{"compound": "ZrTi2Ge(101)", "space_group": "P42/n", "method": "r²SCAN+rVV10", "work function [eV]": 3.80}
{"compound": "ScMnPt2(012)", "space_group": "Pmmm", "method": "r2SCAN", "work function [eV]": 4.19}
{"compound": "PaMnSi2", "space_group": "Pnma", "system": "(101) surface", "method": "r²SCAN+rVV10", "work function [eV]": 3.83}
{"compound": "Hf7N8(1-20)", "space_group": "P-1", "method": "r2SCAN", "work function [eV]": 2.22}
{"compound": "ScNi2Ge3(116)", "space_group": "I4/mmm", "system": "spin polarisation off", "method": "r2SCAN", "work function [eV]": 4.38}
{"compound": "Ca3Au2Bi2", "space_group": "Cmmm", "system": "(151) surface", "method": "r²SCAN+rVV10", "work function [eV]": 3.54}
{"compound": "CaZn3(132)", "space_group": "Cmcm", "method": "r2SCAN", "work function [eV]": 3.47}
{"compound": "MgCu4In(100)", "space_group": "F-43m", "method": "r2SCAN", "work function [eV]": 3.95}
{"compound": "HfNb2Re(013)", "space_group": "Immm", "method": "r2SCAN", "work function [eV]": 3.73}
{"compound": "Zr5Ge4", "space_group": "P21/c", "system": "(100) surface", "method": "r2SCAN", "work function [eV]": 4.82}
{"compound": "DyTaN2(010)", "space_group": "Pnma", "method": "r2SCAN", "work function [eV]": 3.47}
{"compound": "Hf3Se(131)", "space_group": "Cmcm", "method": "r²SCAN+rVV10", "work function [eV]": 3.85}
{"compound": "Mn2Ge", "space_group": "P63/mmc", "system": "(11-20) surface", "method": "r2SCAN", "work function [eV]": 4.27}
{"compound": "LaScPt2Ge2", "space_group": "P-3m1", "system": "(01-12) surface", "method": "r2SCAN", "work function [eV]": 3.29}
{"compound": "Ir2ZnSi(331)", "space_group": "Fm-3m", "method": "r2SCAN", "work function [eV]": 4.80}
{"compound": "tsumoite (BiTe)", "system": "(0001)-oriented surface", "method": "rev-vdW-DF2", "work function [eV]": 4.76}
{"compound": "SrZn", "space_group": "Pnma", "system": "(101) surface", "method": "r2SCAN", "work function [eV]": 2.37}
{"compound": "melonite (NiTe2)", "system": "(0001)-oriented surface, spin polarisation off", "method": "r²SCAN+rVV10", "work function [eV]": 4.72, "observed": "work function 4.5 eV (single crystal, (0001) face, 300 K, low-energy cutoff in two-photon photoemission)"}
{"compound": "Heusler Au2ZrIn(111)", "space_group": "Fm-3m", "method": "PBEsol", "work function [eV]": 4.66}
{"compound": "Mg3Cu3Ga8(001)", "space_group": "Immm", "method": "r2SCAN", "work function [eV]": 4.00}
{"compound": "HfNb3(015)", "space_group": "Immm", "method": "r2SCAN", "work function [eV]": 3.77}
{"compound": "WFe2", "space_group": "P63/mmc", "system": "(10-11) surface", "method": "r2SCAN", "work function [eV]": 4.33}
{"compound": "Ni2VAl", "space_group": "Fm-3m", "system": "(211) surface, no spin", "method": "r2SCAN", "work function [eV]": 4.32}
{"compound": "Co5Al3(110)", "space_group": "Cmmm", "method": "PBEsol", "work function [eV]": 4.59}